Calculated properties

| Formula | Symmetry | Method | Remark | Result | measured |
|---|---|---|---|---|---|
| Co4Pd3 | R-3m | r²SCAN | - | maximum on-site magnetic moment 2.08 Bohr magnetons; magnetization 1.11 T; spin polarization ratio at the Fermi energy (absolute value) 68 %; energy gain of the FM state over the most stable alternative spin configuration 8 meV per magnetic atom | - |
| ludwigite-type Cu2GaO2(BO3) | - | r²SCAN | - | maximum on-site magnetic moment 0.69 Bohr magnetons; magnetization 0.00 T; energy gain of the FM state over the most stable alternative spin configuration -3.3 meV per magnetic atom | - |
| O'3-NaNiO2 | C2/m | r²SCAN+U | - | maximum on-site magnetic moment 0.99 Bohr magnetons; magnetization 0.00 T; energy gain of the FM state over the most stable alternative spin configuration -4 meV per magnetic atom | ordered moment 1 μB (monoclinic Jahn-Teller distorted layered structure, powder, for Ni, neutron diffraction) |
| CaFe2SiC | Cmcm | r²SCAN | - | maximum on-site magnetic moment 1.65 Bohr magnetons; magnetization 0.00 T; spin polarization ratio at the Fermi energy (absolute value) 0.00 %; energy gain of the FM state over the most stable alternative spin configuration -30 meV per magnetic atom | - |
| Cs5P2I2 | Cmce | r²SCAN+rVV10 | the magnetic order is undecided | maximum on-site magnetic moment 0.14 Bohr magnetons; magnetization 0.03 T | - |
| Sc3GeN | P4/mbm | r²SCAN | - | maximum on-site magnetic moment 0.16 Bohr magnetons; magnetization 0.12 T; spin polarization ratio at the Fermi energy (absolute value) 11 %; energy gain of the FM state over the most stable alternative spin configuration 11 meV per magnetic atom | - |
| Mn6AlGe | P4/mmm | r²SCAN | - | maximum on-site magnetic moment 3.79 Bohr magnetons; magnetization 0.58 T; spin polarization ratio at the Fermi energy (absolute value) 46 % | - |
| M-type hexaferrite LaFe12O19 | - | r²SCAN+U | - | maximum on-site magnetic moment 3.93 Bohr magnetons; magnetization 0.64 T; energy gain of the FM state over the most stable alternative spin configuration -209 meV per magnetic atom | - |
| GdCdPb2 | P4/mmm | r²SCAN | - | maximum on-site magnetic moment 7.26 Bohr magnetons; magnetization 0.00 T; spin polarization ratio at the Fermi energy (absolute value) 0.00 %; energy gain of the FM state over the most stable alternative spin configuration -49 meV per magnetic atom | - |
| Bi2FeO6 | P321 | r²SCAN+U | - | maximum on-site magnetic moment 3.96 Bohr magnetons; magnetization 0.45 T; spin polarization ratio at the Fermi energy (absolute value) 11 %; energy gain of the FM state over the most stable alternative spin configuration 6 meV per magnetic atom | - |
| Nd2MnGaO6 | P21/c | HSE06 | 4f moments left out; the magnetic order is undecided | maximum on-site magnetic moment 3.30 Bohr magnetons; magnetization 0.39 T; energy gain of the FM state over the most stable alternative spin configuration -1 meV per magnetic atom | Nd2MnGaO6 (alloy, Pnma): ordered moment 2.8 μB (for Mn, 5 K, neutron powder diffraction), saturation moment per atom 0.608 μB (5 K, magnetometry in a 5 T field) |
| CoMnSb2O6 | C2/c | r²SCAN+U | - | maximum on-site magnetic moment 2.72 Bohr magnetons; magnetization 0.00 T; energy gain of the FM state over the most stable alternative spin configuration -4 meV per magnetic atom | - |
| La28CoPd11 | Cm | r²SCAN | the magnetic order is undecided | maximum on-site magnetic moment 0.11 Bohr magnetons; magnetization 0.00 T; spin polarization ratio at the Fermi energy (absolute value) 3 % | - |
| CrP2Se6 | R3 | r²SCAN+rVV10 | - | maximum on-site magnetic moment 2.73 Bohr magnetons; magnetization 0.11 T; spin polarization ratio at the Fermi energy (absolute value) 100 %; energy gain of the FM state over the most stable alternative spin configuration 16 meV per magnetic atom | - |
| Fe2Co3 | I4/mmm | r²SCAN | - | maximum on-site magnetic moment 3.04 Bohr magnetons; magnetization 2.34 T; spin polarization ratio at the Fermi energy (absolute value) 38 %; energy gain of the FM state over the most stable alternative spin configuration 136 meV per magnetic atom | - |
| LaVGe3 | P63/mmc | r²SCAN | - | maximum on-site magnetic moment 1.59 Bohr magnetons; magnetization 0.00 T; spin polarization ratio at the Fermi energy (absolute value) 0.00 %; energy gain of the FM state over the most stable alternative spin configuration -140 meV per magnetic atom | - |